Ti2Co2NiSi4 (space group P3m1), (11-20) biaxial strain, ε = -0.75% by MACE-MPA-0 (machine-learned potential) => energy relative to the unstrained cell 1.114 meV/atom, mean in-plane stress, positive in tension -1.753 GPa
InAlN2 (space group P3m1), P3m1 atomic arrangement with 38% mixed pairs by PET-OMat-S (machine-learned potential) => volume 13.3 Å³/atom
WMoAl10 (space group P312), -1% uniaxial strain along [1-100] by EAM (force field) => energy relative to the unstrained cell 0.378 meV/atom, uniaxial stress, positive in tension -0.774 GPa
Ta3W4Ag (space group Pm), +0.5% axial strain in the [010] direction by r²SCAN => density of states within about 0.2 eV of the Fermi level 0.676 states/eV per atom
Zn2HfSnO6 (space group R3), (10-10) biaxial strain, ε = -1.6% by HSE06@PBE => calculated band gap 4.37 eV
Pb3GeTe4 (space group P4/mmm) by r²SCAN => volume 33.0 Å³/atom
Al2PAs (space group P3m1), +3% axial strain in the [0001] direction by r2SCAN+D3(BJ) => mean electron effective mass 0.32 m_e
CsZnF3 (space group Pm-3m) by LDA => formation energy -2.73 eV/atom
In2PAs (space group Pmm2), (001) biaxial strain, ε = +4.5% by GGA-PBEsol => lattice constant a 4.425 Å, lattice constant b 4.425 Å, lattice constant c 16.98 Å, density 5.027 g/cm³, mean distance to the nearest neighbour 2.617 Å, shortest distance from P to its first shell of neighbours 2.596 Å
Na2La2V3O10 (space group I4/mmm) by PBE+U => largest spin moment on one atom 1.010 μB
chalcopyrite MgSiAs2 (space group I-42d) by GGA-PBE => calculated smallest direct gap 1.168 eV; vs lab value: band gap 1.83 eV
Cd4SSe2Te (space group P3m1), (0001) biaxial strain, ε = +1% by PET-OMAD-S (machine-learned potential) => energy relative to the unstrained cell 1.527 meV/atom, mean in-plane stress, positive in tension 0.808 GPa
Ga4AlAs5 (space group I-4), (001) biaxial strain, ε = -1.6% by HSE => calculated band gap 1.67 eV; vs lab value: Al0.2Ga0.8As (alloy, F-43m): band gap 1.7 eV (film, host layers of quantum well solar cell)
KBiO2 (space group R-3m) by LDA => elastic Debye temperature 323.8 K
Ga3AlP4 (space group Cm) by r²SCAN => calculated band gap 1.88 eV
Mo2Se3Te (space group P3m1) by PET-OMAD-S+D3(BJ) (machine-learned potential) => volume 19.6 Å³/atom
TaWRu2 (space group Pmmm), pressure: 10 GPa by PET-OMat-S (machine-learned potential) => volume 15.0 Å³/atom
Zr4CdAlC2 (space group P-6m2) by MACE-MPA-0 (machine-learned potential) => lowest optical phonon at the zone centre (negative if imaginary) 56.18 cm⁻¹
Sc2Ga2AlN5 (space group I4mm) by GGA-PBEsol => calculated smallest direct gap 0.286 eV
WSe2, sheet, +2% biaxial strain in its plane by SevenNet-l3i5 (machine-learned potential) (remark: without LO-TO splitting) => highest zone-center phonon frequency 287 cm-1
Sb2TaNbS8, two-dimensional (2D) nanosheet, in-plane εxx = εyy = +1% by GGA-PBEsol => work function 5.61 eV
strontium hafnium oxide (space group P4/mbm) by MS2 (remark: doubtful: it includes the strain energy of another functional's geometry) => formation energy -3.55 eV/atom; vs lab value: SrHfO3 (Pnma): formation enthalpy -426.26 kcal/mol (298 K)
L12 Au3Cu by r²SCAN => mean Fermi velocity 8.969 10⁵ m/s
TiSn3S6Se2 (space group Cm), (001) biaxial strain, ε = +1.2% by GGA-PBE => calculated band gap 0.23 eV
rock-salt lead monotelluride (space group Fm-3m), +1% axial strain in the [001] direction by GGA-PBE => energy relative to the unstrained cell 1.081 meV/atom, uniaxial stress, positive in tension 0.967 GPa
Mg3Cd (space group Pm-3m), +2.4% axial strain in the [001] direction by CHGNet 0.3.0 (machine-learned potential) => volume 22.2 Å³/atom
elpasolite (dipotassium sodium aluminum hexafluoride) by r²SCAN => static dielectric constant 6.1
Fe3NiP4 (space group Pm), +3% axial strain in the [100] direction by optB88-vdW => density of states within about 0.2 eV of the Fermi level 0.437 states/eV per atom, energy relative to the unstrained cell 9.993 meV/atom, uniaxial stress, positive in tension 8.897 GPa
GaNi2Al (space group Fm-3m) by GGA-PBEsol => density of states within about 0.2 eV of the Fermi level 0.420 states/eV per atom, mean Fermi velocity 7.224 10⁵ m/s, shear modulus (Hill average) 61.42 GPa, Young's modulus (Hill average) 165.1 GPa, elastic constant C11 206.8 GPa, elastic constant C12 160.9 GPa
IrV3O8 (space group C2/m) by r²SCAN => net magnetic moment 0.17 μB/atom
LuGaYN3 (space group Imm2), pressure: 9 GPa by HSE06@PBE => calculated band gap 2.20 eV
Ti2Ru4PtAl3 (space group R3m), +1.5% axial strain in the [0001] direction by LDA => volume 13.6 Å³/atom